Calculated properties

With r2SCAN+U, we obtain for Er$_2$Cu(SeO$_4$)$_2$(TeO$_3$)$_2$ [P-1, no. 2] a B$_0$ of 42 GPa.
With r2SCAN, we obtain for Ta$_2$MnAl$_3$ [R-3m, no. 166] a largest atomic magnetic moment of 2.91 Bohr magnetons, a saturation magnetisation μ_0M_s of 0.00 T, a modulus of the electron spin polarization P(E$_F$) of 0.00 % and a FM stabilisation energy against the most favourable competing order of -13 meV per magnetic atom.
With the RPA on the volume (on r2SCAN's orbitals), we obtain for ThAl$_4$C$_4$ [I4/m, no. 87] a V$_0$ (RPA) of 12.61 Å3/atom.
Calculations on the (101) surface of TcAl [P4/mmm] with r2SCAN yield a surface energy of 1.56 J m⁻².
Calculations on TeBr [C2/m, no. 12] (scheme: MBD-FI, parts: chains) with HSE06+TS yield an interchain binding energy (HSE06+TS) of 137 meV/Å.
Calculations on the (102) surface of Os2Si3 [P-4c2] with r2SCAN (remark: may be polar) yield a surface energy of 2.04 J m⁻².
With r2SCAN+U+rVV10, we obtain for CoSeO3·H2O [P21/c] a magnetic moment per atom of 0.00 μB per atom.
Calculations on Sb$_2$TeSe$_2$ [R-3m, no. 166] with r2SCAN+rVV10 yield a density ρ of 6.04 g cm⁻³ and a cohesive energy (E$_{coh}$) of 2.93 eV atom⁻¹.
Calculations on Al$_2$SbP [I-42d, no. 122] with diffusion Monte Carlo on cohesion (with LDA's fixed nodes, against r2SCAN) yield a change in cohesive energy on going from DFT to diffusion QMC of 0.01 eV atom⁻¹.
With r2SCAN, we obtain for Th$_2$SnC$_2$ [C2/c, no. 15] a volume of 22.1 Å3/atom.
With r2SCAN, we obtain for the (110) surface of FeCo4Ni4 [I4/mmm] a work function of 4.49 eV.
Calculations on SrCeN2 [R-3m] with HSE06 yield a bulk modulus calculated with the HSE06 hybrid functional of 132 GPa, a G$_{HSE06}$ of 67 GPa and a Young's modulus E from the HSE06 hybrid functional of 172 GPa.
Experiment gives Eu3Ga5 (Amm2) a volume of 24.16 Å³/atom (diffraction). With r2SCAN, we obtain for Eu$_3$Ga$_5$ [Cmcm, no. 63] a volume of 23.3 Å3/atom.
With r2SCAN+U, we obtain for Cu3SiO4 [P4/n] a ΔE$_f$ of -1.46 eV atom⁻¹.
Calculations on Sc$_2$InN [P6$_3$/mmc, no. 194] with r2SCAN yield a volume of 17.1 Å3/atom.
With HSE06, we obtain for antifluorite magnesium germanide [Fm-3m, no. 225] a magnetic moment per atom of 0.00 μB per atom.
With AFQMC on cohesion (with the RPA's size correction), we obtain for Sr$_2$SiS$_4$ [P2$_1$/m, no. 11] an AFQMC cohesive energy of 4.73 eV atom⁻¹ and a ratio of the correlation contribution to the total cohesive energy of 32 %.
Calculations on MoRu$_2$ [C2/m, no. 12] with r2SCAN yield a ΔE$_f$ of 0.01 eV atom⁻¹.
With r2SCAN, we obtain for antiperovskite Nd$_3$SnN [Pm-3m, no. 221] a rigidity modulus of 54 GPa and a tensile modulus of 133 GPa.
Calculations on Mg2SiSe4 [Pnma] (compare: mixture) with RPBE against the same mixture relaxed again yield an energy above the competing-phase mixture (RPBE) of 31 meV per atom.
With r2SCAN+rVV10, we obtain for Sr$_3$Y$_4$O$_9$ [R32, no. 155] a ΔE$_f$ of -3.52 eV atom⁻¹.
With r2SCAN, we obtain for MnOs [P-6m2, no. 187] an E$_{FM}$ − E$_{min}$ (minimum over collinear and non-collinear orders) of 283 meV per magnetic atom.
Calculations on Mo$_2$TeSe$_3$ [P3m1, no. 156] with the RPA on the volume (on r2SCAN's orbitals) yield a V$_0$ (RPA) of 21.70 Å3/atom.
With G₀W₀@r2SCAN, we obtain for CaZrGeO$_5$ [P-1, no. 2] a computed E$_g$,dir − E$_g$ (G0W0, no excitonic effects) of 0.06 eV.
As measured, CuFeO2 (delafosite, R-3m) has an ordered moment of 4.4 μB (for Fe). As measured, CuFeO2 (delafossite, rhombohedral, R-3m) has a saturation moment per atom of 1.25 μB (powder, in a saturating field, 8 K, pulsed-field magnetization). Calculations on 2H-cuprous ferrite [P6$_3$/mmc, no. 194] with r2SCAN yield a largest atomic magnetic moment of 3.86 Bohr magnetons, a saturation magnetisation μ_0M_s of 0.00 T and a FM stabilisation energy against the most favourable competing order of -36 meV per magnetic atom.
Calculations on Ba$_2$ZnAs$_2$ [Ibam, no. 72] with HSE06 yield a computed E$_g$^dir of 1.36 eV and a computed E$_g$^SOC of 1.14 eV.
Calculations on NbMo$_2$O$_6$ [P4$_2$/mnm, no. 136] with HSE06 yield a computed electronic band gap of 0.67 eV.
Calculations on C14 TiMn$_2$ with r2SCAN yield a density ρ of 6.16 g cm⁻³, a decomposition energy (negative if stable) of -46 meV per atom, a cohesive energy (E$_{coh}$) of 3.85 eV atom⁻¹ and a Fermi-level density of states of 0.56 per eV per atom.
Calculations on AgBiSBr$_2$ [Cmcm, no. 63] with r2SCAN+rVV10 yield a B$_0$ of 44 GPa.
With r2SCAN, we obtain for Zr$_2$Ni$_2$Sn [P4/mbm, no. 127] a B$_0$ of 146 GPa.
With r2SCAN, we obtain for the antiperovskite trisodium oxybromide (100) surface a surface energy of 0.40 J m⁻².
With HSE06, we obtain for CsHS2O7 [P-1] a computed electronic band gap of 7.61 eV.